tetragonal CaB2C2 (001) surface (space group I4/mcm, tetragonal) by r2SCAN+rVV10 → electron work function 1.72 eV
tetragonal TiW8 (space group I4/mmm, tetragonal) by Meep, on r2SCAN → photomask dense-line image contrast 90.1 %, best focus (BF) difference between two pitches on the photomask 11.2 nm
monoclinic Sn6Te5 (10-1) surface (space group C2/m, monoclinic) by r2SCAN+rVV10 → surface formation energy 0.22 J m-2
tetragonal Mg2Cd3TeS4 (space group I-4m2, tetragonal) by r2SCAN+rVV10 → atomic volume 25.6 Å³ per atom
Fe5Al2Si (space group I4/mmm) by DFT-r2SCAN → modulus of elasticity in shear 67 GPa, Young's modulus E 174 GPa
tetragonal MgGeP2 (space group I-42d, tetragonal) by DFT-r2SCAN → r2SCAN electronic dielectric constant 8.38
monoclinic SrBi2O4 (space group C2/m, monoclinic) by r2SCAN+rVV10 → heat of formation -1.90 eV/atom
orthorhombic Mo3Mn3B4 (space group Amm2, orthorhombic) by DFT-r2SCAN → heat of formation -0.44 eV/atom
monoclinic Sr7W4O19 (space group C2/m, monoclinic) by DFT-HSE06 → calculated electronic band gap 4.28 eV
orthorhombic LaSe2 (space group Immm, orthorhombic) by r2SCAN+rVV10 → density 5.62 g/cc, atomization energy per atom 5.18 eV/atom
Li2CdSnS4 (space group Pmn21) by strained cells' stresses (r2SCAN+rVV10) → P-wave modulus (AMSET input) 63 GPa
Si2TeSe (space group Pm), (001) surface by r2SCAN+rVV10 → surface formation energy 0.25 J m-2
tetragonal MgHgZn2O4 (space group I-42m, tetragonal) by DFT-r2SCAN → magnetic moment 0.00 μ_B/atom
orthorhombic Bi2Se3 (space group Pnma) by Meep, on r2SCAN+rVV10 with the gap of HSE06 → wire-grid PER at 193 nm 8.2 dB, wire-grid polarizer transmittance at 193 nm 25 %
rhombohedral K4BeAs2 (space group R-3m, rhombohedral) by r2SCAN+rVV10 → incompressibility 18 GPa
monoclinic Nb2Se3 (space group P2_1/m, monoclinic) by r2SCAN+rVV10 → density 6.93 g/cc, energy above the lowest-energy combination of other phases 29 meV/atom, atomization energy per atom 5.35 eV/atom, D(EF) 0.40 per eV per atom; vs expt.: density = 7.012 g/cm³ (Mo2S3 type, X-ray density, X-ray diffraction)
HoNiCu4 (space group Cmmm), (100) surface, no spin by DFT-r2SCAN → electron work function 4.10 eV
La3SnTe2 (space group C2/c), (131) surface by r2SCAN+rVV10 → surface formation energy 0.66 J m-2
monoclinic Cu2CdGeTe3S (space group Cm, monoclinic) by DFT-HSE06 → calculated electronic band gap 0.75 eV
C15 SrPt2 by DFT-r2SCAN → ωp,mid/ωp,max (principal values) 1, total solar absorptance of a smooth, flat surface 40 %, luminous transmittance in daylight (10 nm film) 27 %, plasmonic quality factor −ε1/ε2 at 633 nm 0.48, reflectance R at λ = 633 nm 64 %, difference in %R between polarizations (λ = 633 nm) 0 points
β-Ca2SiO4 (space group P2_1/c, monoclinic) by DFT-r2SCAN → atomic volume 12.3 Å³ per atom; vs expt.: volume = 12.32 Å³/atom (diffraction)
tetragonal ZnAl2Te4 (space group I-4, tetragonal), temperature: 300, grain: 20, mass of: Al, mass: 69.7 by Boltzmann equation in r2SCAN, with Al's mass set to 69.7 → relative coherence contribution to the lattice thermal conductivity at 300 K (BTE, r2SCAN, one element's mass changed) 1.00 %, four-phonon contribution to the total scattering rate of heat-carrying phonons at 300 K with one element's mass modified (BTE, r2SCAN) 8.0 %, κ-weighted median phonon MFP at 300 K with mass substitution on one element (Boltzmann transport, r2SCAN meta-GGA) 107.0 nm, κph,a (300 K, r2SCAN BTE, modified mass for one atomic species) 5.72 W m-1 K-1, b-axis lattice thermal conductivity at 300 K (BTE, r2SCAN) with the atomic mass of one element changed 5.72 W m-1 K-1, c-axis lattice thermal conductivity at 300 K from the Boltzmann transport equation in r2SCAN with the atomic mass of one element altered 6.72 W m-1 K-1
cubic KTaO3 (space group Pm-3m, cubic) by DFT-r2SCAN → heat of formation -2.93 eV/atom; vs expt.: formation enthalpy = -1408 kJ/mol (perovskite, powder, calorimetry)
cubic La3CuCl3 (space group Pm-3m, cubic) by r2SCAN+rVV10 → magnetic moment 0.00 μ_B/atom